Formula	Symmetry	Case	lab value	Method	Remark	Result
ZrAuSn	P-6m2	-	-	SCAN+rVV10	-	density of states within about 0.2 eV of the Fermi level 0.520 states/eV per atom
C₃H₅AuClN	P2₁/m	-	-	r2SCAN+D3(BJ)	-	hole mass (harmonic mean over directions) 3.354 m_e
Ru₃Ir₂Co₇	P3m1	-	-	BEEF-vdW	-	density of states within about 0.4 eV of the Fermi level 1.188 states/eV per atom; spin polarisation near the Fermi level -15.19 %; largest spin moment on one atom 1.729 μB
Hf2Ge	I4/mcm	+3% uniaxial strain along [110], other dimensions held	unstrained Hf2Ge (I4/mcm): band gap = 0 eV (metallic, no gap)	DFT-PBEsol	-	calculated band gap 0.00 eV
Yb4SiSe3	P2/c	-	-	DFT-PBEsol	-	energy relative to the I4/mmm order 2.016 meV/atom
ZrCr₂Pd₉	P4/mmm	-	-	PBEsol+SOC	-	net moment 0.47 μB/atom
PbSi8C	R3m	-	-	PET-OMat-S (machine-learned potential)	-	volume 20.0 Å³/atom
Ni₂Fe₂Co₂Pd	Cm	R3m-ordered, unlike-pair fraction 0%	-	r2SCAN-L	-	density of states within about 0.4 eV of the Fermi level 0.984 states/eV per atom; spin polarisation near the Fermi level -66.12 %; largest spin moment on one atom 2.739 μB
BaMn₂F₆	P3̄1m	moments aligned in the same direction	-	DFT-PBEsol	-	volume 16.3 Å³/atom
Ba₃Ga₂O₆	I4/mmm	under an applied pressure of 20 GPa	-	DFT-r2SCAN	-	mean electron mass 0.50 m_e
Zn₂LaBiO₆	R3̄	[112̄0]–[11̄00] shear strain: +5.4%	-	DD-r2SCANH	-	calculated smallest direct gap 4.118 eV
Co₃Si	P6₃/mmc	ε_[0001] = +2%, uniaxial	-	BEEF-vdW	-	density of states within about 0.2 eV of the Fermi level 1.168 states/eV per atom; energy relative to the unstrained cell 4.956 meV/atom; uniaxial stress, positive in tension 7.673 GPa
InGaAlTe4	P-4	P-4 order with 67% unlike pairs	-	HSEsol	-	calculated band gap 0.00 eV
Hf₄FeCu₃	Pmmm	(001) in-plane biaxial strain of +1.6%	-	PET-OMat-S (machine-learned potential)	-	energy relative to the unstrained cell 5.095 meV/atom; mean in-plane stress, positive in tension 3.013 GPa
barium aluminum niobate	Fm3̄m	-	-	rSCAN	doubtful	mean electron mass 1.03 m_e
C₅H₈Te₃	C2/c	under an applied pressure of 4 GPa	-	TASK	-	calculated band gap 0.89 eV